{"compound": "Sc4Sn3O12", "space_group": "P-1", "method": "HSE", "theoretical least direct gap [eV]": 4.89}
{"compound": "PbAsO3Cl", "space_group": "R-3", "method": "HSE06+D3", "theoretical least direct gap [eV]": 4.56, "density [g/cm³]": 6.15, "energy above competing phases [meV/atom]": 14}
{"compound": "BN", "space_group": "P6_3/mmc, no. 194", "method": "HSE06+D3", "theoretical least direct gap [eV]": 5.51, "density [g/cm³]": 2.17, "energy above competing phases [meV/atom]": 41, "expt.": "density 2.28 g/cm³ (h-BN, 298 K); BN (hexagonal (h-BN), P63/mmc): smallest direct gap 6.45 eV (film, doped, 300 K, photocurrent excitation spectroscopy)"}
{"compound": "NaBaH3", "space_group": "Imma", "method": "HSE", "theoretical least direct gap [eV]": 3.42}